orthorhombic germanium monosulfide | DFT (LDA) | m_e* 0.19 m0
β-tellurium trioxide | HSE06+D3(BJ) | theoretical minimum direct energy gap 2.798 eV
triclinic Al2 Ga1 In1 N12 Sc8 (P-1, No. 2), -4.5% equibiaxial strain in (001), other strain components zero | DFT-r2SCAN (remark: doubtful) | static relative permittivity 31.7
orthorhombic Au1 Co1 P2 Ti2 (Pmn2_1, No. 31) | DFT-PBE | average DOS within approximately ±0.4 eV of the Fermi level 0.725 states/eV per atom
orthorhombic CsAgCl2 | revPBE+D3(BJ) | hole conductivity effective mass (directional harmonic mean) 1.423 m0
Sc2AlBiO6 (R3), -2% biaxial strain in the (0001) plane | HSEsol | theoretical minimum direct energy gap 4.081 eV
C14 SrMg2 (P6_3/mmc, No. 194), at the lattice parameters of BaMg2 | MACE-MPA-0 (machine-learned potential) | lowest optical phonon frequency at Γ (imaginary shown as negative) 53.85 cm^-1
alpha-cristobalite silica (P4_12_12, No. 92), +1% strain applied along the [110] axis | HSE06@PBE | theoretical energy band gap 7.38 eV [measured: unstrained SiO2 (quartz, P3121): band gap 9.0 eV (approximate)]
alpha-V2O5 (Pmmn), -0.5% biaxial strain in the (100) plane | PBE0 | theoretical minimum direct energy gap 4.382 eV [measured: unstrained V2O5 (Pmmn): smallest direct gap 2.3 eV (powder, diffuse reflectance)]
orthorhombic Hf1 N4 Ti2 Zr1 (Cccm, No. 66) | DFT-r2SCAN | formation energy from the elements -1.95 eV atom⁻¹
tetragonal Ca1 O6 Sr1 Ti2 (I-42m, No. 121) | DFT-r2SCAN | theoretical energy band gap 2.59 eV
trigonal Co7 Mg1 O8 (P3m1, No. 156), +0.75% strain applied along the [0001] axis | PBEsol+U (remark: not the ground state) | net magnetic moment μ 1.31 μB/atom
gray antimony (Sb) | DFT-PBEsol | atomic volume 29.9 Å³/atom [measured: volume 30.20 Å³/atom (diffraction)]
trigonal Hf2 Se4 Te2 Zr1 (P3m1, No. 156), +2% equibiaxial strain in (0001), other strain components zero | r²SCAN+D3(BJ) | mean NN distance 2.758 angstrom | shortest Te–neighbor distance in the first coordination shell 2.864 angstrom | maximum first-shell Te–neighbour separation r_max 2.865 angstrom
Ca3Pb (Pm-3m) | DFT (LDA) | atomic volume 29.4 Å³/atom
trigonal Al1 Ga1 N1 Sb1 (P3m1, No. 156) | vdW-DF-cx | atomic volume 18.6 Å³/atom
monoclinic Mo1 Se1 Te1 (P2_1/m, No. 11) | PBE+D3(BJ) | average DOS within approximately ±0.4 eV of the Fermi level 0.352 states/eV per atom
trigonal C5 Ge1 Si6 (P31m, No. 157), +1.5% strain applied along the [11-20] axis | PBE+D3 | theoretical minimum direct energy gap 1.652 eV
monoclinic Al2 As1 P1 (Pm, No. 6) | DFT-PBEsol | theoretical minimum direct energy gap 1.264 eV
cubic Ag1 Al1 Li2 (Fm-3m, No. 225) | PET-OMat-S (machine-learned potential) | atomic volume 15.4 Å³/atom [measured: Ag1 Al1 Li2 (F-43m): volume 16.00 Å³/atom (diffraction)]
tetragonal Ag1 Cl6 Cs2 Tl1 (P4/mmm, No. 123) | DFT-PBEsol (remark: doubtful) | unit-cell edge length c 10.55 angstrom
rhombohedral Al1 Ga1 In2 O6 (R3, No. 146) | DFT-PBEsol | m_e* 0.22 m0
CoFeB (Ima2) | DFT-PBEsol | formation energy from the elements -0.35 eV atom⁻¹
monoclinic Mg1 O8 W2 Zn1 (P2, No. 3), -2% isotropic strain within the (001) plane | DFT-PBE | lattice parameter along the a axis 4.644 angstrom | lattice parameter b 5.665 angstrom | unit-cell edge length c 5.057 angstrom | calculated density 7.307 g/cm3 | mean NN distance 1.889 angstrom | shortest Mg–neighbor distance in the first coordination shell 2.062 angstrom